Computed values

NbVO5 in P21/m (no spin) was studied in r2SCAN+rVV10, where its energy of formation equals -2.7 eV per atom.

Within HSE06 hybrid DFT, Dy2CF2 in R-3m (remark: 4f levels left out) is found to have a calculated least direct gap of 1.88 eV.

CaSiN2 in I-42d was studied in r2SCAN+rVV10, where its shear modulus equals 86 GPa and its Young's modulus equals 216 GPa.

Within r2SCAN meta-GGA, Li18Cd11Sn9AsHS39 in #1 is found to have a volume of 23 Å³ per atom.

Within r2SCAN meta-GGA, Ti18S19 in #8 is found to have a mean surface energy of the equilibrium shape of 1.02 J/m², a share of the equilibrium shape on its main form of face of 51 %, a flatness of the equilibrium shape of 1.95, an elongation of the equilibrium shape of 1.22, a sphericity of the equilibrium shape of 0.80 and a formation energy of a 5 nm particle of -1.480 eV per atom.

Experimentally, CeBN2 (P-1) has a volume of 12.31 Å³/atom (diffraction). CeBN2 in R-3c was studied in r2SCAN meta-GGA, where its volume equals 13 Å³ per atom.

RbHf7N8 in #166 was studied in r2SCAN meta-GGA, where its surface energy of the lowest termination of the easiest face equals 0.29 J/m² and its work function of the lowest termination of the easiest face equals 2.53 eV.

SrPtO3 in #62 was studied in r2SCAN meta-GGA, where its mean surface energy of the equilibrium shape equals 0.77 J/m², its share of the equilibrium shape on its main form of face equals 61 %, its flatness of the equilibrium shape equals 1.19, its elongation of the equilibrium shape equals 2.9, its sphericity of the equilibrium shape equals 0.79 and its formation energy of a 5 nm particle equals -1.607 eV per atom.

ordered ReTe0.75S1.25 in #160 was studied in r2SCAN+rVV10, where its energy of formation equals -0.5 eV per atom.

Na2BaLa2Ti4O13 in #139 was studied in HSE06 hybrid DFT, where its calculated band gap equals 3.4 eV.

the Bi4Al5Ir3O18(101) surface in #3 was studied in r2SCAN meta-GGA (remark: may be polar), where its surface energy equals 1.2 J/m².

Zr10ON10 in #160 was studied in r2SCAN meta-GGA, where its energy of formation equals -2.0 eV per atom.

Ca2TiO4 in #139 was studied in r2SCAN+rVV10, where its calculated band gap equals 2.4 eV.

PtAgAu4 in Cmcm was studied in r2SCAN+rVV10, where its energy of formation equals 0.0 eV per atom.

Within r2SCAN meta-GGA, Sc4O5 in I4/m is found to have a density of 4.13 g/cm³, an energy above competing phases of 89 meV/atom, a cohesive energy of 6.85 eV/atom and a states at Fermi level of 0.33 per eV per atom.

the La4PdGa12(321) surface in #229 was studied in r2SCAN meta-GGA, where its surface energy equals 1.0 J/m².

Within r2SCAN meta-GGA, VTcSi4 in #11 is found to have a net moment of 0.0 μB per atom.

NaLa2Zr2Ta3S10 in #8 was studied in HSE06 hybrid DFT, where its calculated band gap equals 0.7 eV.

V2TcFe in #225 was studied in r2SCAN meta-GGA, where its density equals 8.12 g/cm³, its energy above competing phases equals 93 meV/atom, its cohesive energy equals 5.29 eV/atom and its states at Fermi level equals 0.84 per eV per atom.

Within r2SCAN+rVV10, the Cs2MgCl4(001) surface in #62 is found to have a surface energy of 0.2 J/m².

Within r2SCANh, La7ThTa7SiO32 in #1 is found to have an energy of formation of -3.5 eV per atom.

Within r2SCAN+U+rVV10, Ca2Ni5O12 in #2 is found to have a bulk modulus of 123 GPa.

Within r2SCAN+rVV10, K2NaYF6 in #14 is found to have a volume of 16 Å³ per atom.

Within r2SCAN meta-GGA, Sm3AlS6 in #36 is found to have a density of 4.63 g/cm³ and an energy above competing phases of -4 meV/atom.

the CuPd(HCO3)(NO3)3(100) surface in #4 was studied in r2SCAN+U+rVV10, where its ionization potential equals 6.8 eV.

HgIn2Se3S in #166 was studied in r2SCAN+rVV10, where its shear modulus equals 18 GPa and its Young's modulus equals 50 GPa.

Within G0W0 from r2SCAN (with r2SCAN's spin-orbit coupling added), Ca6Bi2S9 in #15 is found to have a calculated least direct gap by G0W0 with spin-orbit coupling of 1.70 eV and a calculated excess of the least direct gap over the band gap by G0W0 with spin-orbit coupling of 0.03 eV.

Within HSE06 hybrid DFT, Li5NbO5 in #12 is found to have a calculated least direct gap of 4.77 eV and a calculated band gap with spin-orbit coupling of 4.63 eV.

Within r2SCAN+rVV10, NaZnN in #139 is found to have a mean surface energy of the equilibrium shape of 0.44 J/m², a share of the equilibrium shape on its main form of face of 70 %, a flatness of the equilibrium shape of 1, an elongation of the equilibrium shape of 1.24, a sphericity of the equilibrium shape of 0.82 and a formation energy of a 5 nm particle of -0.063 eV per atom.

Within r2SCAN meta-GGA, lithium niobite (LiNbO2) is found to have a density of 5.75 g/cm³ and a cohesive energy of 6.02 eV/atom.

Within r2SCAN meta-GGA, CoCu7Al6 in #166 is found to have a net moment of 0.0 μB per atom.

Within r2SCANh, Cs8Sn7PoI8O48 in #5 is found to have a calculated band gap of 2.0 eV.